Crystal	Symmetry	observed	Functional	Result
GaSnF7	Imma	-	HSE06	calculated smallest direct band-gap energy Eg,dir 6.71 eV
VNa3O4	No. 31	-	HSE06	calculated smallest direct band-gap energy Eg,dir 5.82 eV
TaTlO4	No. 13	-	HSE06	calculated smallest direct band-gap energy Eg,dir 3.89 eV; calculated band gap including spin-orbit coupling 3.65 eV
RhTaO4	I41md	-	HSE06	calculated smallest direct band-gap energy Eg,dir 2.76 eV
Ac5NaSe8	No. 82	-	HSE06	calculated smallest direct band-gap energy Eg,dir 2.76 eV
HfReO8As	No. 11	-	r2SCAN+rVV10	calculated smallest direct band-gap energy Eg,dir 4.00 eV
Gd2LiSiB3O10	No. 4	-	HSE06	calculated smallest direct band-gap energy Eg,dir 6.83 eV
Pt2NiS6	No. 162	-	HSE06	calculated smallest direct band-gap energy Eg,dir 0.55 eV
Rb2PaTaO6	P63/mmc	-	HSE06	calculated smallest direct band-gap energy Eg,dir 4.39 eV; calculated band gap including spin-orbit coupling 4.24 eV
CuAgLu2O4	No. 187	-	HSE06	calculated smallest direct band-gap energy Eg,dir 3.87 eV
Ag2GeTeS2	Imm2	-	HSE06	calculated smallest direct band-gap energy Eg,dir 0.98 eV
SnCd2GeN4	No. 31	-	HSE06	calculated smallest direct band-gap energy Eg,dir 0.96 eV; calculated band gap including spin-orbit coupling 0.96 eV
Cd2GeSiP4	No. 82	-	r2SCANh	calculated smallest direct band-gap energy Eg,dir 2.13 eV; calculated band gap including spin-orbit coupling 2.13 eV; crystallographic density Dx 4.30 g/cc
luzonite-type Ga3InN4	-	Ga3InN4 (alloy, P63mc): band gap 2.55 eV (film, 105 nm, 295 K, optical transmission)	HSE06	calculated smallest direct band-gap energy Eg,dir 2.16 eV; crystallographic density Dx 6.40 g/cc; E_hull (compound itself excluded from the hull) 74 meV atom⁻¹
Te3SO12	No. 4	-	HSE06	calculated smallest direct band-gap energy Eg,dir 2.13 eV
GaBi3O6	No. 36	-	HSE06	calculated smallest direct band-gap energy Eg,dir 3.87 eV
Al4ScRbCTeSe5	No. 8	-	r2SCAN+rVV10	calculated smallest direct band-gap energy Eg,dir 1.70 eV
Tl4Na2RbI7	No. 139	-	HSE06	calculated smallest direct band-gap energy Eg,dir 3.14 eV; calculated band gap including spin-orbit coupling 2.67 eV; crystallographic density Dx 5.03 g/cc; E_hull (compound itself excluded from the hull) 17 meV atom⁻¹
TlGeAsO6	No. 149	-	HSE06	calculated smallest direct band-gap energy Eg,dir 2.75 eV; calculated band gap including spin-orbit coupling 2.37 eV
α-GeTe	R3m	optical gap 0.8 eV (crystalline, approximate absorption edge, probably Burstein-shifted above the true gap)	HSE06	calculated smallest direct band-gap energy Eg,dir 0.95 eV; calculated band gap including spin-orbit coupling 0.68 eV
Be2RuH6	No. 12	-	HSE06	calculated smallest direct band-gap energy Eg,dir 3.31 eV; calculated band gap including spin-orbit coupling 3.09 eV
emplectite (CuBiS2)	-	band gap 1.65 eV	HSE06	calculated smallest direct band-gap energy Eg,dir 1.48 eV
Pt2CaCs2	No. 72	-	HSE06	calculated smallest direct band-gap energy Eg,dir 2.06 eV; calculated band gap including spin-orbit coupling 1.80 eV
AgLi2I3	No. 36	-	HSE06	calculated smallest direct band-gap energy Eg,dir 4.23 eV
Th2PbO5	No. 129	-	HSE06	calculated smallest direct band-gap energy Eg,dir 3.70 eV; calculated band gap including spin-orbit coupling 3.25 eV; crystallographic density Dx 9.48 g/cc; E_hull (compound itself excluded from the hull) 14 meV atom⁻¹
GaAl5P6	P31m	-	r2SCAN+rVV10	calculated smallest direct band-gap energy Eg,dir 2.44 eV
TaCsSb2	No. 122	-	HSE06+D3	calculated smallest direct band-gap energy Eg,dir 0.50 eV; crystallographic density Dx 5.43 g/cc; E_hull (compound itself excluded from the hull) 731 meV atom⁻¹
SrSn4S5	I4/m	-	r2SCAN+rVV10	calculated smallest direct band-gap energy Eg,dir 0.44 eV
Ag2MgGeSe4	I-4	-	HSE06	calculated smallest direct band-gap energy Eg,dir 1.58 eV; calculated band gap including spin-orbit coupling 1.52 eV
Sr3NaSiS3	No. 2	-	HSE06	calculated smallest direct band-gap energy Eg,dir 2.26 eV
AlLuO3	No. 62	density 8.34 g/cm³ (perovskite, single crystal)	PBE0	calculated smallest direct band-gap energy Eg,dir 8.48 eV; crystallographic density Dx 8.36 g/cc; E_hull (compound itself excluded from the hull) 14 meV atom⁻¹
Na3GaO5	No. 2	-	HSE06	calculated smallest direct band-gap energy Eg,dir 4.62 eV; calculated band gap including spin-orbit coupling 4.43 eV